Within LDA, Ti2InAlC [P4/mmm] (on the lattice of Sc2InAlC) is found to have a calculated band gap of 0.0 eV.

tetragonal Rb₂MnI₅Br [I4mm, No. 107] was studied in PBEsol, where its density of states within about 0.2 eV of the Fermi level equals 0.233 states/eV per atom, its spin polarisation near the Fermi level equals 27.67 % and its largest spin moment on one atom equals 3.171 μB.

Within HSE06, Mg5Ga [R32] is found to have a density of states within about 0.2 eV of the Fermi level of 0.332 states/eV per atom.

rhombohedral Li₇TaO₆ [R3, No. 146] (ε_biax = +1.2% in the (0001) plane) was studied in PBEsol, where its volume equals 9 Å³ per atom.

Within PBEsol, KN3 [P4/mmm] is found to have a formation energy of -0.2 eV per atom. In the lab, KN3 (I4/mcm) shows a formation enthalpy of 1.381 kJ/mol, or 0.003577 eV/atom (thermochemical measurement).

Within r²SCAN, orthorhombic TiCrRu₅Ir [Amm2, No. 38] is found to have a formation energy of -0.1 eV per atom.

orthorhombic Li₅NBr₂ [Immm, No. 71] (+1.12% shear, axes [010] and [100]) was studied in r²SCAN, where its lowest optical phonon at the zone centre (negative if imaginary) equals 81.49 cm⁻¹.

Within r2SCAN+SOC, tetragonal SrPdZnGa₂ [I4̄m2, No. 119] is found to have a formation energy of -0.6 eV per atom.

bridgmanite (magnesium metasilicate) [Pnma, No. 62] was studied in HSE06, where its volume equals 8 Å³ per atom. Measurements on it find a volume of 8.12 Å³/atom (diffraction).

Within PET-MAD-S 1.6 (machine-learned potential), cubic LiTiRhGe [F4̄3m, No. 216] is found to have a shear modulus (Hill average) of 50.59 GPa, a Young's modulus (Hill average) of 135.1 GPa, an elastic constant C11 of 163.6 GPa, an elastic constant C12 of 122.3 GPa, an elastic constant C44 of 90.70 GPa and a Poisson's ratio (Hill average) of 0.335.

Within PET-OMat-S (machine-learned potential), orthorhombic Sc₂ZrIn [Pmm2, No. 25] is found to have a shear modulus (Hill average) of 29.06 GPa, a Young's modulus (Hill average) of 75.80 GPa, a Poisson's ratio (Hill average) of 0.304, a longitudinal speed of sound in a polycrystal of 4.428 km/s, a transverse speed of sound in a polycrystal of 2.349 km/s and an elastic Debye temperature of 273.5 K.

Within PBEsol, tetragonal NaAgIn₂S₄ [I4̄, No. 82] is found to have a bulk modulus of 48 GPa.

Within LDA, orthorhombic Ca₂Co₂AgAuGe₄ [C222, No. 21] (remark: not the ground state) is found to have a magnetic moment of 0.2 μB per atom.

Within HSE06, orthorhombic LaAgGa₂Al [Imm2, No. 44] (remark: doubtful: it includes the strain energy of another functional's geometry) is found to have a formation energy of -0.6 eV per atom.

Within r²SCAN, cubic VCo₂Ga [Fm3̄m, No. 225] is found to have a magnetic moment of 0.5 μB per atom. Measurements on it find a saturation moment per atom of 0.487 μB (L2_1).

Within r2SCAN+SOC, cubic ScAu₂Ga [Fm3̄m, No. 225] is found to have a calculated band gap of 0.0 eV.

tetragonal CaMgAu₂Si [I4̄m2, No. 119] was studied in BEEF-vdW, where its formation energy equals -0.5 eV per atom.

Within r²SCAN, hexagonal MgZnI₂ [P6₃/mmc, No. 194] (in the MgHgI₂ lattice) is found to have a mean electronic relative permittivity of 3.692, a long-wavelength refractive index (mean over directions) of 1.921 and a birefringence (extraordinary less ordinary index) of -0.199.

MgTlO6Br [P312] was studied in PBEsol, where its bulk modulus equals 118 GPa.

Within HSE06, tetragonal Y₂Sc₂CSn₂ [I4/mmm, No. 139] (remark: doubtful: it includes the strain energy of another functional's geometry) is found to have a formation energy of -1.0 eV per atom.

tetragonal CuScCl₄ [I4̄, No. 82] was studied in r²SCAN, where its volume equals 27 Å³ per atom.

Within r²SCAN, BaMg5P4 [P-3m1] (+1.5% uniaxial strain along [1-100]) is found to have a calculated smallest direct gap of 1.831 eV.

Within vdW-DF2, Ni2In3 [P-3m1] is found to have a formation energy of 0.0 eV per atom. When it is measured, the formation enthalpy is -103.6 kJ/mol, or -0.2147 eV/atom (298.15 K, experimental value quoted from Schmid).

Within PBEsol, cubic RbKNaAs [F4̄3m, No. 216] is found to have a formation energy of -0.3 eV per atom.

α-titanium [P6₃/mmc, No. 194] ((101̄0) plane strained biaxially by +2.4%, remaining dimensions unchanged) was studied in r²SCAN, where its lowest optical phonon at the zone centre (negative if imaginary) equals 130.3 cm⁻¹.

Within r²SCAN, cubic CoNiZnSn [F4̄3m, No. 216] is found to have a magnetic moment of 0.4 μB per atom.

tetragonal Mg₂HgO₃ [P4₂/mmc, No. 131] was studied in PET-MAD-S 1.6 (machine-learned potential) (remark: without LO-TO splitting), where its highest zone-center phonon equals 656 cm⁻¹.

Within HSE06, tetragonal MgCdSn₂As₄ [I4̄, No. 82] is found to have a volume of 28 Å³ per atom.

Within r²SCAN, monoclinic FrRbKH₃ [C2/m, No. 12] is found to have a density of 3.481 g/cm³, a mean distance to the nearest neighbour of 2.963 Å, a lattice constant a of 22.36 Å, a lattice constant b of 4.274 Å, a lattice constant c of 7.417 Å and a β of the conventional cell of 109.3 °.

Within PBEsol, SrHgC2O6 [R-3] is found to have an elastic constant C13 of 62.67 GPa, an elastic constant C33 of 75.05 GPa, an elastic constant C44 of 19.53 GPa, a Poisson's ratio (Hill average) of 0.411, a longitudinal speed of sound in a polycrystal of 4.351 km/s and a transverse speed of sound in a polycrystal of 1.688 km/s.

rhombohedral Pt₃Cu₂ [R3̄m, No. 166] (external pressure of 8 GPa) was studied in PET-OMat-S (machine-learned potential), where its lowest optical phonon at the zone centre (negative if imaginary) equals 45.74 cm⁻¹.

tetragonal SrCo₂In₂ [I4/mmm, No. 139] (in the SrIr₂In₂ lattice) was studied in PBEsol, where its density of states within about 0.2 eV of the Fermi level equals 1.363 states/eV per atom, its spin polarisation near the Fermi level equals -55.84 % and its largest spin moment on one atom equals 1.109 μB.